Computed values

Task: estimate the DFT (r2SCAN) result for CuMoO4-III (-3% biaxial strain in the (010) plane) (remark: not the ground state).
Answer: lattice constant b 4.990 Å, lattice constant c 5.699 Å, density 5.753 g/cm³, mean distance to the nearest neighbour 1.821 Å, shortest distance from Mo to its first shell of neighbours 1.753 Å and longest distance from Mo to its first shell of neighbours 2.317 Å
As measured, CuMoO4 (P-1) has a = 4.737, b = 4.872, c = 5.864 Å (crystal structure determination, on the paper's own axes).

Task: estimate the rVV10 result for VN2F4 (space group #2) (remark: doubtful).
Answer: lattice constant b 4.665 Å and lattice constant c 7.461 Å

Task: estimate the DFT (r2SCAN) result for KAsF4 (space group #5) (-0.75% biaxial strain in the (001) plane).
Answer: lattice constant b 4.508 Å, lattice constant c 6.120 Å, density 3.112 g/cm³, mean distance to the nearest neighbour 1.981 Å, longest distance from As to its first shell of neighbours 1.934 Å and strain normal to the (001) plane 0.746 %

Task: estimate the DFT (r2SCAN) result for LiBaN (space group #62) (remark: doubtful: two programs disagree under PBEsol).
Answer: lattice constant b 3.797 Å, lattice constant c 5.778 Å and mean distance from the Ba site to its 4 nearest neighbours 2.785 Å

Task: estimate the DFT (r2SCAN) result for ε-Au3In (-3% uniaxial strain along [001]).
Answer: lattice constant b 6.152 Å, density 15.97 g/cm³, mean distance to the nearest neighbour 2.906 Å, shortest distance from Au to its first shell of neighbours 2.903 Å and mean transverse strain 1.377 %
In the lab, Au3In (Pmmn) shows a = 4.746, b = 5.864, c = 5.168 Å (diffraction, on the paper's own axes).

Task: estimate the DFT (r2SCAN) result for Si5GeS12 (space group #5) (remark: doubtful: two programs disagree under PBEsol).
Answer: lattice constant b 7.774 Å

Q: What does DFT (PBEsol) give for CaIn4Bi2 (space group #12) (remark: doubtful)?
A: The lattice constant b is 4.461 Å.

Q: What does DFT (r2SCAN) give for In2TeS5 (space group P1)?
A: The lattice constant b is 6.743 Å, the lattice constant c is 6.820 Å, the density is 3.707 g/cm³, the mean distance to the nearest neighbour is 2.419 Å and the mean distance from In to its 4 nearest neighbours is 2.514 Å.

Q: What does DFT (PBEsol) give for ZnV2O6 (space group #5) (-1.5% biaxial strain in the (100) plane)?
A: The lattice constant b is 3.552 Å, the density is 4.077 g/cm³, the mean distance to the nearest neighbour is 1.734 Å and the shortest distance from O to its first shell of neighbours is 1.658 Å.

Task: estimate the DFT (PBEsol) result for KSe (space group Immm) (remark: doubtful).
Answer: lattice constant b 6.334 Å

Q: What does hybrid DFT (HSE06) give for KInH2 (space group #63)?
A: The lattice constant b is 12.75 Å, the lattice constant c is 4.971 Å and the mean distance from In to its 2 nearest neighbours is 1.828 Å.

Task: estimate the r²SCAN+D3(BJ) result for PtNO2F6 (space group Cmmm) (at 3 GPa).
Answer: lattice constant b 6.751 Å, lattice constant c 5.437 Å, density 5.096 g/cm³, mean distance to the nearest neighbour 1.656 Å, shortest distance from F to its first shell of neighbours 1.879 Å and longest distance from F to its first shell of neighbours 1.896 Å

Task: estimate the r²SCAN+D3(BJ) result for Te2O3F2 (space group P-1).
Answer: lattice constant b 6.243 Å, lattice constant c 6.848 Å, density 5.628 g/cm³, mean distance to the nearest neighbour 1.917 Å, shortest distance from O to its first shell of neighbours 1.886 Å and longest distance from O to its first shell of neighbours 2.133 Å
When Te2O3F2 (P-1) is measured, a = 5.153, b = 6.257, c = 6.888 Å (single crystal, single-crystal X-ray diffraction, on the paper's own axes).

Q: What does DFT (r2SCAN) give for AgBiSF2 (space group #63) (remark: doubtful: two programs disagree under PBEsol)?
A: The lattice constant b is 14.04 Å.

Q: What does DFT (r2SCAN) give for CsAuF4 (space group #71)?
A: The lattice constant b is 6.643 Å, the density is 5.945 g/cm³ and the mean distance from Cs to its 12 nearest neighbours is 3.201 Å.

Q: What does r²SCAN+rVV10 give for PtAlF6 (space group C2/m) (remark: doubtful: two programs disagree under rVV10)?
A: The lattice constant b is 8.177 Å.

Q: What does DFT (r2SCAN) give for Sr2HgO2Cl2 (space group C2/m) (+1% biaxial strain in the (001) plane)?
A: The lattice constant b is 4.013 Å, the lattice constant c is 7.574 Å, the density is 5.086 g/cm³ and the mean distance to the nearest neighbour is 2.436 Å.

Q: What does r²SCAN+D3(BJ) give for SO2Cl2 (space group #43) (remark: doubtful)?
A: The lattice constant b is 14.74 Å and the lattice constant c is 5.698 Å.

Q: What does DFT (r2SCAN) give for Al5As4Sb (space group #44) (remark: doubtful: two programs disagree under PBEsol)?
A: The lattice constant b is 20.44 Å.

Q: What does hybrid DFT (HSE06) give for CsPSO2 (space group #71) (remark: doubtful: two programs disagree under PBEsol)?
A: The lattice constant b is 8.517 Å.

Task: estimate the DFT (r2SCAN) result for CdHgC4N4Se2S2 (space group C2) (remark: doubtful: two programs disagree under PBEsol).
Answer: lattice constant b 4.433 Å

Q: What does r²SCAN+D3(BJ) give for TaNbF8 (space group Cmmm) (remark: doubtful)?
A: The lattice constant b is 7.880 Å.

Task: estimate the HSE06+D3 result for N (space group #63).
Answer: lattice constant b 6.166 Å, lattice constant c 5.900 Å, density 1.092 g/cm³, mean distance to the nearest neighbour 1.102 Å, shortest distance from N to its first shell of neighbours 1.102 Å and longest distance from N to its first shell of neighbours 1.102 Å
Experiment gives N2 (solid, Pa-3) a density of 1.026 g/cm³ (solid, low temperature).

Q: What does DFT (PBEsol) give for SnPbHgO2Cl2 (space group #8)?
A: The lattice constant b is 3.834 Å, the lattice constant c is 8.030 Å, the density is 7.040 g/cm³, the mean distance to the nearest neighbour is 2.389 Å and the β of the conventional cell is 125.4 °.